First-principles data

Compound, Symmetry, Case, Theory, Remark, Result, experimental value
2H-SiC, P63mc, -, DD-RSH-CAM, -, calculated width of the largest electronic gap close to EF 3.419 eV; calculated E_gap (HOMO-LUMO) 3.419 eV, band gap 3.2 eV (2H)
Mg3Sn2ZnO6, Pm, "neutral O vacancy (next to 4 Mg), 24-atom cell", HSE06+D3(BJ), -, calculated width of the largest electronic gap close to EF 1.426 eV; calculated E_gap (HOMO-LUMO) 1.426 eV, -
corundum-type In2O3, -, "silicon replacing oxygen, on 1 of 18 sublattice sites", DD-r2SCANH, -, calculated width of the largest electronic gap close to EF 1.586 eV; calculated E_gap (HOMO-LUMO) 1.586 eV, "undoped In2O3 (corundum (α), R-3c): optical gap 3.7 eV"
InAl5As3Sb3, P3m1, "Pb substituting for In, 1 in 4", r2SCAN0, -, calculated width of the largest electronic gap close to EF 0.243 eV; calculated E_gap (HOMO-LUMO) 0.000 eV, -
chalcopyrite ZnSnP2, -, "rhodium replacing zinc, on 1 of 10 sublattice sites", DFT-r2SCAN, -, calculated width of the largest electronic gap close to EF 0.423 eV; calculated E_gap (HOMO-LUMO) 0.000 eV, "ZnSnP2 (chalcopyrite, I-42d): band gap 1.45 eV (300 K, direct, undoped)"
InGa4N5, Imm2, "neutral Ga vacancy (site 2 of 2), 30-atom cell", GW (G₀W₀@r2SCAN), doubtful, calculated width of the largest electronic gap close to EF 0.747 eV, "InGa4N5 (alloy, P63mc): band gap 2.66 eV (film, 45 nm, band-edge photoluminescence peak)"
La2PbTiO6, R3, "Bi substituting for Pb, 1 in 4", r2SCAN+rVV10, -, calculated width of the largest electronic gap close to EF 1.173 eV; calculated E_gap (HOMO-LUMO) 1.087 eV, -
Cd4Se3Te, Pm, -, DFT-r2SCAN, -, calculated width of the largest electronic gap close to EF 0.829 eV; calculated E_gap (HOMO-LUMO) 0.829 eV, -
RbKCd2As2, P4mm, "barium replacing rubidium, on 1 of 4 sublattice sites", AM05, -, calculated width of the largest electronic gap close to EF 0.210 eV; calculated E_gap (HOMO-LUMO) 0.000 eV, -
CdZn4SeTe4, Cm, "Ag substituting for Cd, 1 in 5", DFT-PBEsol, -, calculated width of the largest electronic gap close to EF 1.008 eV; calculated E_gap (HOMO-LUMO) 0.000 eV, -
K2H6CoP2O8, C2/m, "S substituting for O (2-fold site), 1 in 16", HISS, -, calculated width of the largest electronic gap close to EF 5.986 eV; calculated E_gap (HOMO-LUMO) 5.986 eV; total magnetization of the cell 6 μ_B; maximum spin magnetic moment on a single atom 2.746 μ_B, -
W3MoSe3Te5, Cm, "neutral selenium-site vacancy (site 2 of 3), supercell size: 24 atoms", optB88-vdW, -, calculated width of the largest electronic gap close to EF 0.331 eV; calculated E_gap (HOMO-LUMO) 0.331 eV, -
KH4F5, I4_1/a, -, DFT-HSE06, -, calculated width of the largest electronic gap close to EF 9.800 eV; calculated E_gap (HOMO-LUMO) 9.800 eV, -
In2Al3N5, C2, "zinc replacing aluminum (site 1 of 2), on 1 of 9 sublattice sites", DFT-HSE06, -, calculated width of the largest electronic gap close to EF 1.810 eV; calculated E_gap (HOMO-LUMO) 0.550 eV; total magnetization of the cell 1 μ_B; maximum spin magnetic moment on a single atom 0.282 μ_B, -
cinnabar HgTe, -, "magnesium replacing mercury, on 1 of 12 sublattice sites", DFT-HSE06, -, calculated width of the largest electronic gap close to EF 1.260 eV; calculated E_gap (HOMO-LUMO) 1.260 eV, undoped HgTe (phase not stated): band gap 0.0 eV (zero-gap material)
MgPb3S4, C2/m, "phosphorus replacing sulfur (site 4 of 5), on 1 of 24 sublattice sites", DFT-r2SCAN, -, calculated width of the largest electronic gap close to EF 0.402 eV; calculated E_gap (HOMO-LUMO) 0.000 eV, -
K2SnSe3, P-1, "neutral tin interstitial, supercell size: 36 atoms", DFT (LDA), -, calculated width of the largest electronic gap close to EF 1.197 eV; calculated E_gap (HOMO-LUMO) 1.197 eV, -
BiSF, P6_3mc, "neutral sulfur interstitial, supercell size: 24 atoms", DFT-r2SCAN, "doubtful: the cells may differ in a second way, such as a distortion that only some of them made, so their differences needn't come from the stated change", calculated width of the largest electronic gap close to EF 1.604 eV; calculated E_gap (HOMO-LUMO) 1.604 eV, -
Li2BF5, Fddd, -, DD-r2SCANH, -, calculated width of the largest electronic gap close to EF 14.22 eV; calculated E_gap (HOMO-LUMO) 14.22 eV, -
AgInTe2, I-42d, -, mBJ, -, calculated width of the largest electronic gap close to EF 0.969 eV; calculated E_gap (HOMO-LUMO) 0.969 eV, band gap 1.04 eV
rhombohedral BiAlO3, R3c, -, DD-RSH-CAM, -, calculated width of the largest electronic gap close to EF 4.761 eV; calculated E_gap (HOMO-LUMO) 4.761 eV, -
BaCaCdAs2, Cmc21, -, vdW-DF-C09, -, calculated width of the largest electronic gap close to EF 0.678 eV; calculated E_gap (HOMO-LUMO) 0.678 eV, -
In3Se2S, C2/m, -, rev-vdW-DF2, -, calculated width of the largest electronic gap close to EF 1.050 eV; calculated E_gap (HOMO-LUMO) 1.050 eV, -
Si2CN4, Aea2, "iridium replacing silicon, 12.5% Ir substitution", B1WC, -, calculated width of the largest electronic gap close to EF 1.612 eV; calculated E_gap (HOMO-LUMO) 1.612 eV; total magnetization of the cell 1 μ_B; maximum spin magnetic moment on a single atom 0.512 μ_B, -